DFT results

1. ZnTe (space group F-43m): MACE-MPA-0+D3(BJ) (machine-learned potential) heat of formation -0.4 eV per atom [lab value: formation enthalpy -119.2 kJ/mol (experimental value from handbooks)]
2. alpha-GeTe (space group #160), (11-20) facet, 12.5 Å thick layer: SCAN valence band maximum below the vacuum level 4.8 eV
3. monoclinic ordered Cs$_{0.8}$Rb$_{0.2}$F (space group #12), (010) facet, 8.5 Å thick layer: DFT-PBE valence band maximum below the vacuum level 5.2 eV
4. orthorhombic B1 Fe1 (space group #62), (001) facet, 7.9 Å thick layer: DFT-PBEsol N(E) within ~0.2 eV of E$_{F}$ 0.665 states/eV per atom, spin polarization P close to the Fermi level -46.90 %, highest spin moment of any atom 1.788 μ_B
5. tetragonal Fe1 Mn1 (space group #123): MEAM (force field) atomic volume 12 Å³ per atom
6. monoclinic Cl4 Hf1 (space group #13): PBE+D3(BJ) K$_{0}$ 11 GPa
7. γ′-WCo$_{3}$, (111) facet, 8.3 Å thick layer: SevenNet-0 (machine-learned potential) surface energy per unit area 2.6 J/m2
8. monoclinic ordered GaP$_{0.8}$As$_{0.2}$ (space group #8), (010) facet, 7.8 Å thick layer: DFT-PBEsol average nearest-neighbor distance ⟨d$_{NN}$⟩ 2.341 Å, height difference between the highest and lowest nuclei in the film 6.482 Å, closest atom–atom distance 2.318 Å
9. trigonal Al2 N1 P1 (space group #156), (11-20) facet, 6.9 Å thick layer: DFT-PBE valence band maximum below the vacuum level 5.3 eV
10. NiAs-type CrTe (space group #194), (10-10) facet, 14.0 Å thick layer: DFT (LDA) magnetic moment 1.8 Bohr magnetons per atom
11. trigonal Al1 In5 N6 (space group #156), tin-for-indium substitution ($\mathrm{Sn_{In}}$) (site 1 of 5), 1-in-15 replacement: PW91 (remark: doubtful: it includes the strain energy of another functional's geometry) ΔE$_{sub}$ 0.2 eV
12. trigonal ordered CdS$_{0.5}$Se$_{0.5}$ (space group #156), neutral selenium vacancy ($\mathrm{V_{Se}}$) (site 3 of 3), 36-atom host supercell, chemical potentials taken from the elemental phases: DFT-PBEsol formation enthalpy 2.6 eV
13. CoNi2Cu (space group P4mm), (110) surface, 5.3 Å film: DFT-PBE magnetic moment 0.8 Bohr magnetons per atom
14. trigonal C2 Pt1 Rb2 (space group #164), boron-for-carbon substitution ($\mathrm{B_{C}}$), 1-in-12 replacement: DFT-PBE (remark: doubtful) total spin moment m$_{s}$ of the cell 0.999 μ_B, highest spin moment of any atom 0.262 μ_B
15. vaesite (NiS$_{2}$): DFT-PBE N(E) within ~0.4 eV of E$_{F}$ 0.729 states/eV per atom
16. rhombohedral Cu3 Pd1 (space group #166), (111) biaxial strain, ε$_{∥}$ = -1%: DFT (r2SCAN) N(E) within ~0.4 eV of E$_{F}$ 0.329 states/eV per atom
17. tetragonal B2 C1 Ni2 Y1 (space group #139): DFT-PBEsol unit-cell parameter a 3.502 Å, c 10.32 Å, mass density 6.292 g/cm3, average nearest-neighbor distance ⟨d$_{NN}$⟩ 1.847 Å, closest atom–atom distance 1.493 Å [lab value: a = 3.533 Å (298 K)]
18. Au1 Ga1, (001) thin film, approx. thickness 13 Å, Zn instead of the outermost Ga: DFT (LDA) vacuum work function 4.0 eV
19. InGa3Se3S (space group P3m1), Cl substituting for Se (site 1 of 3), 1 in 12: DFT (LDA) (remark: doubtful: the moment doesn't fit the electron count, so bands are partly filled on this k-mesh) total spin moment m$_{s}$ of the cell 0.556 μ_B, highest spin moment of any atom 0.038 μ_B
20. cubic Laves phase YRh$_{2}$: DFT (r2SCAN) N(E) within ~0.4 eV of E$_{F}$ 0.660 states/eV per atom
21. Al3AsP2 (space group Cmc21): DFT-PBE (remark: doubtful) m$_{e}$* 0.32 m0
22. Mn1 P1 Te3, beryllium-for-phosphorus substitution ($\mathrm{Be_{P}}$) in a sheet, 1-in-6 replacement: DFT (r2SCAN) (remark: doubtful) vacuum work function 4.8 eV
23. rock-salt BaTe (space group Fm-3m), (110) surface, 4.9 Å film: hybrid DFT (HSE06) valence band maximum below the vacuum level 4.9 eV [lab value: BaTe (cubic, Fm-3m): ionisation energy 4.8 eV (298 K, photoelectric threshold)]
24. cubic Mn1 Os1 Ti2 (space group #225), zinc-for-manganese substitution ($\mathrm{Zn_{Mn}}$), 1-in-8 replacement: PET-OMat-S (machine-learned potential) ΔE$_{sub}$ -0.1 eV